DFT results

Within DFT (r2SCAN), orthorhombic HgSnSCl<sub>2</sub> (Cmcm, orthorhombic) is found to have an atomic volume of 25 Å³ per atom. cubic Pd<sub>7</sub>Se<sub>4</sub> (P-43m, cubic) was studied in DFT (r2SCAN), where its atomic volume equals 19 Å³ per atom. tetragonal K<sub>2</sub>Mg<sub>2</sub>Se<sub>2</sub>S (I-4m2, tetragonal) was studied in hybrid DFT (HSE06), where its atomic volume equals 27 Å³ per atom. monoclinic BaVReO<sub>7</sub> (P2<sub>1</sub>, monoclinic) was studied in DFT (r2SCAN), where its atomic volume equals 16 Å³ per atom. tetragonal K<sub>2</sub>CdGeO<sub>4</sub> (I-42m, tetragonal) was studied in DFT (r2SCAN), where its atomic volume equals 17 Å³ per atom. tetragonal Hf<sub>2</sub>OsBi (P4/mmm, tetragonal) was studied in DFT (r2SCAN), where its atomic volume equals 21 Å³ per atom. In the lab, PbWO4 (I41/a) shows a volume of 14.89 Å³/atom (diffraction). Within hybrid DFT (HSE06), monoclinic PbWO<sub>4</sub> (P2<sub>1</sub>/m, monoclinic) is found to have an atomic volume of 22 Å³ per atom. Within DFT-PBEsol, cubic ordered RuGe<sub>0.125</sub>Si<sub>0.875</sub> (Pm-3m, cubic) is found to have an atomic volume of 12 Å³ per atom. triclinic PbLa<sub>7</sub>GaAl<sub>7</sub>O<sub>24</sub> (P1, triclinic) was studied in HSEsol, where its atomic volume equals 11 Å³ per atom. Within r2SCAN+U, monoclinic CaYNiTaO<sub>6</sub> (P2<sub>1</sub>, monoclinic) is found to have an atomic volume of 12 Å³ per atom. monoclinic Cu<sub>2</sub>SiS<sub>3</sub> was studied in hybrid DFT (HSE06), where its atomic volume equals 18 Å³ per atom. Within r2SCAN+U, monoclinic Zn<sub>5</sub>Ni<sub>24</sub>FeO<sub>30</sub> (C2/m, monoclinic) is found to have an atomic volume of 9 Å³ per atom. MoPd2 (P2/m) was studied in DFT (r2SCAN), where its atomic volume equals 15 Å³ per atom. triclinic Na<sub>3</sub>ScCl<sub>6</sub> (P1, triclinic) was studied in r2SCAN+rVV10, where its atomic volume equals 25 Å³ per atom. Within DFT (r2SCAN), tetragonal GaTiO<sub>3</sub>F (P4<sub>2</sub>/m, tetragonal) is found to have an atomic volume of 10 Å³ per atom. MgSn5Si4Te12 (P312) was studied in r2SCAN+rVV10, where its atomic volume equals 32 Å³ per atom.